Al2InYN4 (I-4), neutral yttrium vacancy defect (Vac_Y), supercell size: 40 atoms by DFT-r2SCAN → theoretical max. energy gap near EF 0.838 eV, theoretical electronic gap between occupied and empty levels 0.509 eV
Al7P6As (R3m) by PBEsol0 → theoretical max. energy gap near EF 2.566 eV, theoretical electronic gap between occupied and empty levels 2.566 eV
WNa5NO4 (Cmc2_1) by DFT-HSE06 → theoretical max. energy gap near EF 4.637 eV, theoretical electronic gap between occupied and empty levels 4.637 eV
hexagonal GaTe, tellurium-site tin (Sn_Te), site fraction 1/16 by HSE06+D3(BJ) → theoretical max. energy gap near EF 0.550 eV, theoretical electronic gap between occupied and empty levels 0.550 eV [experiment: GaTe (P63/mmc): smallest direct gap 1.45 eV (film, optical transmission)]
In2AcRbBr6 (R3), indium-site mercury (Hg_In) (site 1 of 2), site fraction 1/6 by B3PW91 → theoretical max. energy gap near EF 2.764 eV, theoretical electronic gap between occupied and empty levels 1.259 eV, net magnetic moment of the simulation cell (spin only) 1 μ_B, largest local spin magnetic moment μ_spin 0.402 μ_B
NbOBr3 (P-42_1m) by HSE06+D3(BJ) → theoretical max. energy gap near EF 3.001 eV, theoretical electronic gap between occupied and empty levels 3.001 eV
Cu2GaAlO4 (Pmma) by optB88-vdW → theoretical max. energy gap near EF 1.571 eV, theoretical electronic gap between occupied and empty levels 1.571 eV [experiment: CuAl0.5Ga0.5O2 (alloy, R-3m): band gap 2.84 eV (optical absorption)]
In3Al2P5 (Cm), neutral Al vacancy (site 1 of 2), 30-atom cell by DFT-HSE06 → theoretical max. energy gap near EF 0.967 eV, theoretical electronic gap between occupied and empty levels 0.000 eV [experiment: In3Al2P5 (alloy, P63mc): band gap 2.23 eV (nanostructure, 300 K, photoluminescence)]
Sc6TeO12 (R-3), scandium-site indium (In_Sc), site fraction 1/12 by TPSSh → theoretical max. energy gap near EF 4.693 eV, theoretical electronic gap between occupied and empty levels 4.693 eV
CdUO4 (R-3m), cadmium-site thallium (Tl_Cd), site fraction 1/4 by PBEsol+U+D4 → theoretical max. energy gap near EF 1.137 eV, theoretical electronic gap between occupied and empty levels 0.108 eV
InSc5Y2N8 (R3m) by DD-RSH-CAM → theoretical max. energy gap near EF 1.300 eV, theoretical electronic gap between occupied and empty levels 1.300 eV
Hg2NaKBr6 (R-3), neutral mercury vacancy defect (Vac_Hg), supercell size: 40 atoms by DFT-HSE06 → theoretical max. energy gap near EF 2.745 eV, net magnetic moment of the simulation cell (spin only) 2 μ_B, largest local spin magnetic moment μ_spin 0.154 μ_B